LaAuIn, thin film exposing the (001) face, approximately 12 Å thick, indexed in the ordered unit cell, with Ca on the outermost La sites
functional: AM05
work function Φ: 2.38 eV

trirutile-type MgTa$_{2}$O$_{6}$, Co-on-Mg substitution (CoMg), 1 of 4 replaced
functional: HSE06 hybrid DFT
calculated maximum gap around the Fermi energy: 3.994 eV
calculated energy of the lowest unoccupied state relative to the highest occupied state: 3.994 eV
total spin magnetic moment of the cell: 3 μ_B
highest spin moment of any atom: 2.706 μ_B
experiment: undoped MgTa2O6 (P42/mnm): band gap 4.28 eV (absorption edge in optical transmission)

tiemannite (HgSe), Re-on-Hg substitution (ReHg), 1 of 16 replaced
functional: MACE-MPA-0 (machine-learned potential)
energy of substitution: 2.59 eV

HgZnS$_{2}$ (110) surface (space group Pmn2$_{1}$, No. 31), film 10.6 angstroms in thickness
functional: r2SCAN meta-GGA
γ$_{surf}$: 0.57 J m-2

SrLa$_{4}$Te$_{5}$ (space group I4/mmm, No. 139)
functional: HSEsol
electronic DOS in a window of about ±0.2 eV centered on the Fermi energy: 0.485 states/eV per atom

RhPt (space group P4/nmm), (101) surface, 10.2 Å film
functional: DFT-LDA
remark: doubtful
electronic DOS in a window of about ±0.2 eV centered on the Fermi energy: 1.759 states/eV per atom

Co2AgAl4 (space group R-3m), (11-20) surface, 4.2 Å film
functional: MS0
remark: doubtful: it includes the strain energy of another functional's geometry
γ$_{surf}$: 1.49 J m-2

Ag8Sn3 (space group C2/m), (100) surface, 9.1 Å film
functional: DFT (PBEsol)
remark: doubtful
electronic DOS in a window of about ±0.2 eV centered on the Fermi energy: 0.379 states/eV per atom

CaCuIn$_{2}$ (010) surface (space group Cmcm, No. 63), film 10.6 angstroms in thickness
functional: r2SCAN meta-GGA
γ$_{surf}$: 0.67 J m-2

Y$_{2}$SSeH$_{2}$ (space group P$\bar{3}$m1, No. 164)
functional: r2SCAN meta-GGA
average electron effective mass: 0.32 m₀

Y2CrMnO6 (space group P21/c), (010) surface, 5.6 Å film
functional: HSEsol
remark: not the ground state
highest spin moment of any atom: 3.337 μ_B

TiPd2In (space group Fm-3m)
functional: PET-OMat-S (machine-learned potential)
Voigt–Reuss–Hill shear modulus: 19.51 GPa
Young's modulus (Voigt–Reuss–Hill average): 55.89 GPa
C$_{11}$: 139.6 GPa
C$_{12}$: 136.9 GPa
C$_{44}$: 58.86 GPa
VRH Poisson's ratio: 0.432

Hg2CuTi-type Mn$_{2}$CoGe (110) surface, film 8.0 angstroms in thickness
functional: DFT (PBEsol)
remark: doubtful
work function Φ: 4.65 eV

CsCoF$_{3}$ (11$\bar{2}$0) surface (space group P6$_{3}$/mmc, No. 194), film 6.2 angstroms in thickness
functional: HSE06 hybrid DFT
remark: doubtful: the cells may be in different spin or electronic states, so their differences needn't come from the stated change
calculated bandgap energy: 4.21 eV

layered hexagonal MgMoN$_{2}$, Sc-on-Mg substitution (ScMg), 1 of 8 replaced
functional: r2SCAN meta-GGA
lattice constant a: 2.931 Å
cell length c: 10.51 Å
mean distance between the dopant and its 6 nearest neighbours: 2.169 Å
ΔV$_{atom}$/V$_{atom}$: 1.329 %

MnNi$_{2}$Al$_{4}$ (space group R$\bar{3}$m, No. 166), neutral Mn vacancy defect (VMn), pure-element reservoirs, 28-atom supercell
functional: HSE06 hybrid DFT
remark: doubtful: it includes the strain energy of another functional's geometry
defect formation energy: 0.26 eV

La$_{2}$Ni$_{3}$MnGe$_{4}$ (space group P$\bar{4}$m2, No. 115)
functional: r2SCAN meta-GGA
electronic DOS in a window of about ±0.4 eV centered on the Fermi energy: 0.534 states/eV per atom
spin polarisation near the Fermi level: 2.59 %
highest spin moment of any atom: 3.814 μ_B

Ti4NiZn (space group P4/mmm)
functional: PET-OMat-S (machine-learned potential)
Voigt–Reuss–Hill shear modulus: 48.82 GPa
Young's modulus (Voigt–Reuss–Hill average): 128.6 GPa
C$_{11}$: 181.8 GPa
C$_{12}$: 72.09 GPa
C$_{13}$: 104.5 GPa
C$_{33}$: 130.7 GPa

Hf$_{6}$Sn$_{2}$Ge, thin film exposing the (10$\bar{1}$0) face, approximately 13 Å thick, indexed in the ordered unit cell, with Zn on the outermost Sn sites
functional: HSE06 hybrid DFT
electronic DOS in a window of about ±0.2 eV centered on the Fermi energy: 0.643 states/eV per atom

HfSnGe2O8 (space group Cmmm), S substituting for O (next to 2 Ge and 1 Hf), 1 in 32
functional: HSE06 hybrid DFT
calculated maximum gap around the Fermi energy: 2.731 eV
calculated energy of the lowest unoccupied state relative to the highest occupied state: 2.731 eV

TaMo$_{5}$ (10$\bar{1}$0) surface (space group P$\bar{3}$m1, No. 164), film 7.7 angstroms in thickness
functional: r2SCAN meta-GGA
⟨d$_{NN}$⟩: 2.579 Å
separation of the film's two opposite outermost atomic planes: 6.159 Å
minimum interatomic distance: 2.513 Å

La$_{6}$SiP$_{2}$S$_{3}$ (space group C2/m, No. 12)
functional: SOGGA
electronic DOS in a window of about ±0.4 eV centered on the Fermi energy: 0.352 states/eV per atom

Ni$_{4}$CuIn (space group F$\bar{4}$3m, No. 216), neutral In-on-Ni antisite (InNi), 24-atom supercell
functional: TASK
remark: not the ground state; doubtful
electronic DOS in a window of about ±0.4 eV centered on the Fermi energy: 0.852 states/eV per atom

Pb$_{2}$Cd$_{2}$SnS$_{5}$ (space group R$\bar{3}$m, No. 166), N-on-S substitution (NS) (next to 3 Cd and 3 Pb), 1 of 20 replaced
functional: HSE06 hybrid DFT
calculated energy of the lowest unoccupied state relative to the highest occupied state: 0.000 eV

ZnTe (space group P6422), Pd substituting for Zn, 1 in 12
functional: SevenNet-0 (machine-learned potential)
energy of substitution: 0.12 eV

stibnite Sb$_{2}$S$_{3}$
functional: MACE-MPA-0 (machine-learned potential)
remark: doubtful: it includes the strain energy of another functional's geometry
formation energy per atom: -0.25 eV atom⁻¹
experiment: formation enthalpy -129.7 kJ/mol (powder, 298 K, direct synthesis calorimetry)

HfPt$_{2}$, thin film exposing the (101) face, ~13 Å thick ({301} of the parent tetragonal lattice), outermost Pt replaced by Pd
functional: r2SCAN meta-GGA
work function Φ: 4.44 eV

Y$_{2}$Pt$_{5}$Si$_{2}$ (space group P4/mmm, No. 123), Ti-on-Y substitution (TiY) (12-fold site), 1 of 8 replaced
functional: r2SCAN meta-GGA
energy of substitution: 1.32 eV

CaCuBi (space group Pnma)
functional: r2SCAN meta-GGA
remark: doubtful: it relaxed to a cell whose proportions differ from the given one's by over 8%; without LO-TO splitting
top zone-centre optical mode: 207 cm-1

Cs$_{2}$TlMnCl$_{6}$ (110) surface (space group Fm$\bar{3}$m, No. 225), film 7.5 angstroms in thickness
functional: HSE12s
remark: doubtful: this k-mesh is coarse for a metal
conduction band minimum below the vacuum level: 5.60 eV

VIr (space group C2/m, No. 12)
functional: SG4
electronic DOS in a window of about ±0.4 eV centered on the Fermi energy: 1.092 states/eV per atom

cristobalite SiO$_{2}$ (101) surface (space group P4$_{1}$2$_{1}$2, No. 92), film 4.1 angstroms in thickness
functional: HSE06 hybrid DFT
remark: doubtful
ionization energy: 9.46 eV
experiment: SiO2 (amorphous): ionisation energy 9.4 eV